{"formula": "L21 AlNbRu2", "case": "at a pressure of 9 GPa", "xc": "PET-OMAD-S (machine-learned potential)", "longitudinal wave velocity of the polycrystalline aggregate [km s⁻¹]": 6.861, "polycrystalline transverse sound velocity [km s⁻¹]": 3.793, "Debye temperature ΘD from the average sound velocity [K]": 524.1}
{"formula": "cubic Li8SSe3", "sg": "Pm-3m", "xc": "PBEsol", "longitudinal wave velocity of the polycrystalline aggregate [km s⁻¹]": 5.308, "polycrystalline transverse sound velocity [km s⁻¹]": 3.272, "Debye temperature ΘD from the average sound velocity [K]": 418.9}
{"formula": "cubic BiPtSe", "sg": "P2_13", "xc": "PET-OMAD-S (machine-learned potential)", "longitudinal wave velocity of the polycrystalline aggregate [km s⁻¹]": 3.502, "polycrystalline transverse sound velocity [km s⁻¹]": 1.709, "Debye temperature ΘD from the average sound velocity [K]": 203.2}
{"formula": "fluorite-type AuGa2", "xc": "PET-OMAD-S (machine-learned potential)", "longitudinal wave velocity of the polycrystalline aggregate [km s⁻¹]": 3.172, "polycrystalline transverse sound velocity [km s⁻¹]": 1.086, "Debye temperature ΘD from the average sound velocity [K]": 138.4, "lab value": "Debye temperature 140 K (from 197Au recoil-free fraction, Mössbauer recoil-free fraction)"}
{"formula": "alpha-Sn", "sg": "Fd-3m", "case": "+1.6% biaxial strain parallel to (110)", "xc": "PBEsol", "longitudinal wave velocity of the polycrystalline aggregate [km s⁻¹]": 3.468, "polycrystalline transverse sound velocity [km s⁻¹]": 1.965, "Debye temperature ΘD from the average sound velocity [K]": 197.6, "lab value": "unstrained Sn (I41/amd): longitudinal speed of sound 3380 m/s (293 K), transverse speed of sound 1.67 km/s (293 K, isotropic solid); unstrained Sn (gray, Fd-3m): Debye temperature 210 K (calorimetric, low-temperature limit)"}
{"formula": "cubic AgMo3", "sg": "Pm-3m", "xc": "PET-OMAD-S (machine-learned potential)", "longitudinal wave velocity of the polycrystalline aggregate [km s⁻¹]": 5.623, "polycrystalline transverse sound velocity [km s⁻¹]": 2.740, "Debye temperature ΘD from the average sound velocity [K]": 368.6}
{"formula": "Al", "xc": "PBEsol", "remark": "doubtful", "longitudinal wave velocity of the polycrystalline aggregate [km s⁻¹]": 6.658, "polycrystalline transverse sound velocity [km s⁻¹]": 3.325, "Debye temperature ΘD from the average sound velocity [K]": 438.4, "lab value": "longitudinal speed of sound 6.35 km/s (commercial-purity 2S-O), transverse speed of sound 3.08 km/s (polycrystal, 293 K), Debye temperature 428 K (compiled low-temperature limit)"}
{"formula": "rhombohedral C2GeSi", "sg": "R3m", "case": "-1.2% biaxial strain parallel to (11-20)", "xc": "PBEsol", "longitudinal wave velocity of the polycrystalline aggregate [km s⁻¹]": 9.370, "polycrystalline transverse sound velocity [km s⁻¹]": 5.766, "Debye temperature ΘD from the average sound velocity [K]": 843.9}